PET-OMat-S (machine-learned potential) predicts that CoAgAl2 in P4/mmm has an elastic stiffness c44 of 61.65 GPa. PBE gives Hg2 S1 Se1 in P3m1, trigonal (remark: doubtful) an elastic stiffness c44 of 11.87 GPa, a Poisson's ratio (Hill) of 0.367, an aggregate compressional wave velocity VP of 2.950 km/s, a S-wave velocity of the polycrystalline material of 1.353 km/s and a Debye characteristic temperature from elastic data of 147.9 K. PET-OMAD-S (machine-learned potential) gives Hf1 N2 Zr1 in P-6m2, hexagonal an elastic stiffness c44 of 140.3 GPa, a Poisson's ratio (Hill) of 0.239, an aggregate compressional wave velocity VP of 6.370 km/s, a S-wave velocity of the polycrystalline material of 3.732 km/s and a Debye characteristic temperature from elastic data of 545.3 K. PET-OMAD-S+D3(BJ) (machine-learned potential) gives Cl2 I1 Na3 in P-3m1, trigonal an elastic stiffness c44 of 19.83 GPa, a Poisson's ratio (Hill) of 0.256, an aggregate compressional wave velocity VP of 3.886 km/s, a S-wave velocity of the polycrystalline material of 2.225 km/s and a Debye characteristic temperature from elastic data of 255.3 K. SevenNet-l3i5 (machine-learned potential) gives Ge2 Si3 Sn1 in P3m1, trigonal an elastic stiffness c44 of 30.82 GPa, a Poisson's ratio (Hill) of 0.288, a calculated Vickers hardness (empirical relation) of 4.973 GPa, an aggregate compressional wave velocity VP of 5.213 km/s, a S-wave velocity of the polycrystalline material of 2.846 km/s and a Debye characteristic temperature from elastic data of 329.0 K. MACE-MPA-0 (machine-learned potential) predicts that Na1 Sb1 Se1 Te1 in R3m, rhombohedral has an elastic stiffness c44 of 12.84 GPa, a Poisson's ratio (Hill) of 0.288, an aggregate compressional wave velocity VP of 3.149 km/s, a S-wave velocity of the polycrystalline material of 1.718 km/s and a Debye characteristic temperature from elastic data of 184.5 K. MACE-MPA-0 (machine-learned potential) gives C3 Nb2 Ta2 in R3m, rhombohedral an elastic stiffness c44 of 31.65 GPa. PBE predicts that Br2 Cs1 I2 K3 in I4/mmm, tetragonal has an elastic stiffness c44 of 3.57 GPa, a highest phonon frequency at q = 0 for the cell used in the calculation of 110.4 cm-1, a Poisson's ratio (Hill) of 0.281, an aggregate compressional wave velocity VP of 2.471 km/s, a S-wave velocity of the polycrystalline material of 1.364 km/s and a Debye characteristic temperature from elastic data of 125.6 K. LDA predicts that AgInTe2 in I-42d has an elastic stiffness c44 of 21.04 GPa, a Poisson's ratio (Hill) of 0.369, an aggregate compressional wave velocity VP of 3.427 km/s, a S-wave velocity of the polycrystalline material of 1.561 km/s and a Debye characteristic temperature from elastic data of 164.8 K. Experimentally, it has a longitudinal speed of sound of 3.159 km/s (diamond-like, ceramic, ultrasonic resonance interference), a transverse speed of sound of 1.516 km/s (diamond-like, ceramic, ultrasonic resonance interference) and a Debye temperature of 155.9 K (extrapolated to 0 K). GFN1-xTB (tight binding) gives Ge5 Si1 Sn4 in R3m, rhombohedral an elastic stiffness c44 of 18.18 GPa, a Poisson's ratio (Hill) of 0.353 and a calculated Vickers hardness (empirical relation) of 2.901 GPa. CHGNet 0.3.0 (machine-learned potential) gives Fe3 Ni3 O8 in R-3m, rhombohedral an elastic stiffness c44 of 25.47 GPa, a Poisson's ratio (Hill) of 0.348, an aggregate compressional wave velocity VP of 5.123 km/s, a S-wave velocity of the polycrystalline material of 2.471 km/s and a Debye characteristic temperature from elastic data of 373.6 K. PET-OMAD-S (machine-learned potential) gives C1 Hf3 N2 in P-3m1, trigonal an elastic stiffness c44 of 193.8 GPa. PET-OMAD-S (machine-learned potential) gives C1 N2 Nb4 in I4/mmm, tetragonal an elastic stiffness c44 of 98.80 GPa, a Poisson's ratio (Hill) of 0.295, an aggregate compressional wave velocity VP of 7.078 km/s, a S-wave velocity of the polycrystalline material of 3.818 km/s and a Debye characteristic temperature from elastic data of 555.7 K. PET-OMat-S (machine-learned potential) predicts that C4 Mo1 Si3 in P3m1, trigonal has an elastic stiffness c44 of 82.31 GPa, a Poisson's ratio (Hill) of 0.266, an aggregate compressional wave velocity VP of 9.114 km/s, a S-wave velocity of the polycrystalline material of 5.142 km/s and a Debye characteristic temperature from elastic data of 764.5 K. PET-OMAD-S (machine-learned potential) predicts that InGa6As2Sb5 in R3m has an elastic stiffness c44 of 23.13 GPa, a Poisson's ratio (Hill) of 0.278 and a calculated Vickers hardness (empirical relation) of 4.008 GPa. PBEsol gives P1 Ta1 in I41md, tetragonal (remark: doubtful) an elastic stiffness c44 of 112.1 GPa, a Poisson's ratio (Hill) of 0.258, an aggregate compressional wave velocity VP of 5.846 km/s, a S-wave velocity of the polycrystalline material of 3.340 km/s and a Debye characteristic temperature from elastic data of 443.6 K. LDA gives Al2 Ga1 O6 Sc1 in R3, rhombohedral an elastic stiffness c44 of 104.3 GPa, a Poisson's ratio (Hill) of 0.292, an aggregate compressional wave velocity VP of 8.931 km/s, a S-wave velocity of the polycrystalline material of 4.840 km/s and a Debye characteristic temperature from elastic data of 765.0 K. MACE-MPA-0 (machine-learned potential) predicts that Hf1 Zn1 Zr1 in I4mm, tetragonal has an elastic stiffness c44 of 85.39 GPa, a Poisson's ratio (Hill) of 0.337, an aggregate compressional wave velocity VP of 4.241 km/s, a S-wave velocity of the polycrystalline material of 2.102 km/s and a Debye characteristic temperature from elastic data of 258.8 K. PBEsol gives PtS in P42/mmc an elastic stiffness c44 of 28.45 GPa, a Poisson's ratio (Hill) of 0.395, an aggregate compressional wave velocity VP of 4.345 km/s, a S-wave velocity of the polycrystalline material of 1.812 km/s and a Debye characteristic temperature from elastic data of 231.6 K. PET-OMAD-S (machine-learned potential) gives Cd8 S1 Se4 Te3 in R3m, rhombohedral an elastic stiffness c44 of 11.54 GPa, a highest phonon frequency at q = 0 for the cell used in the calculation of 244.8 cm-1 and an E_mix (ref. Cd2SeTe and Cd2SeS, both R3m) of 6.665 meV per atom. PET-OMat-S (machine-learned potential) gives Ge1 Ru2 Si1 in P4/mmm, tetragonal an elastic stiffness c44 of 69.02 GPa, a Poisson's ratio (Hill) of 0.315, an aggregate compressional wave velocity VP of 6.113 km/s, a S-wave velocity of the polycrystalline material of 3.174 km/s and a Debye characteristic temperature from elastic data of 446.5 K. r2SCAN gives Nb1 Te4 in P4/mcc, tetragonal an elastic stiffness c44 of 15.40 GPa, a Poisson's ratio (Hill) of 0.240, an aggregate compressional wave velocity VP of 3.278 km/s, a S-wave velocity of the polycrystalline material of 1.917 km/s and a Debye characteristic temperature from elastic data of 203.7 K. EAM (force field) predicts that Ag1 Co1 in P-6m2, hexagonal has an elastic stiffness c44 of 37.50 GPa, a Poisson's ratio (Hill) of 0.355, an aggregate compressional wave velocity VP of 4.590 km/s, a S-wave velocity of the polycrystalline material of 2.174 km/s and a Debye characteristic temperature from elastic data of 300.2 K. PET-MAD-S 1.6 (machine-learned potential) predicts that C1 Hf1 N1 Ti1 in P4/mmm, tetragonal has an elastic stiffness c44 of 144.6 GPa. PET-OMat-S (machine-learned potential) predicts that Al1 Ga1 In3 Sb5 in R3m, rhombohedral has an elastic stiffness c44 of 17.13 GPa, a Poisson's ratio (Hill) of 0.286, a calculated Vickers hardness (empirical relation) of 2.929 GPa, an aggregate compressional wave velocity VP of 3.553 km/s, a S-wave velocity of the polycrystalline material of 1.944 km/s and a Debye characteristic temperature from elastic data of 199.3 K. LDA gives Y4AsPS3 in P-6m2 an elastic stiffness c44 of 30.79 GPa, a highest phonon frequency at q = 0 for the cell used in the calculation of 376.4 cm-1, an E_mix (ref. Y4P2S3 and Y4As2S3, both P-6m2) of 5.084 meV per atom, a Poisson's ratio (Hill) of 0.305, an aggregate compressional wave velocity VP of 5.245 km/s and a S-wave velocity of the polycrystalline material of 2.780 km/s. PET-OMat-S+D3(BJ) (machine-learned potential) gives Al1 Cd1 In1 Te4 in I-4, tetragonal an elastic stiffness c44 of 23.15 GPa, a highest phonon frequency at q = 0 for the cell used in the calculation of 324.0 cm-1, an E_mix (ref. CdIn2Te4 and CdAl2Te4, both I-4) of -4.825 meV per atom, a Poisson's ratio (Hill) of 0.272, an aggregate compressional wave velocity VP of 3.128 km/s and a S-wave velocity of the polycrystalline material of 1.752 km/s. MACE-MPA-0 (machine-learned potential) gives Mo3Fe3Al2C2 in P-4m2 an elastic stiffness c44 of 72.15 GPa and a Poisson's ratio (Hill) of 0.323. SevenNet-0 (machine-learned potential) predicts that Cd8 S1 Se3 Te4 in P3m1, trigonal has an elastic stiffness c44 of 8.94 GPa, a highest phonon frequency at q = 0 for the cell used in the calculation of 228.4 cm-1, an E_mix (ref. Cd2SeTe and Cd2STe, both P3m1) of -0.829 meV per atom, a Poisson's ratio (Hill) of 0.381, an aggregate compressional wave velocity VP of 3.034 km/s and a S-wave velocity of the polycrystalline material of 1.329 km/s. EAM (force field) predicts that L10 NiPd in P4/mmm has an elastic stiffness c44 of 79.23 GPa, a Poisson's ratio (Hill) of 0.356, an aggregate compressional wave velocity VP of 4.601 km/s, a S-wave velocity of the polycrystalline material of 2.176 km/s and a Debye characteristic temperature from elastic data of 309.0 K. SevenNet-0 (machine-learned potential) predicts that Cl1 Cs2 P1 Ti1 in P-6m2, hexagonal has an elastic stiffness c44 of 6.05 GPa, a Poisson's ratio (Hill) of 0.352, an aggregate compressional wave velocity VP of 2.978 km/s, a S-wave velocity of the polycrystalline material of 1.421 km/s and a Debye characteristic temperature from elastic data of 142.0 K. PET-OMat-S (machine-learned potential) predicts that C3 Ge1 Si3 Sn1 in P3m1, trigonal has an elastic stiffness c44 of 78.31 GPa.